{"compound": "Ir2OSe2", "space_group": "Pbcn, #60", "method": "r²SCAN+rVV10", "volume [Å³ per atom]": 15.4}
{"compound": "Dy3Co11B4", "space_group": "P6/mmm", "method": "DFT (PBE)", "volume [Å³ per atom]": 11.8, "lab value": "volume = 11.96 Å³/atom (diffraction)"}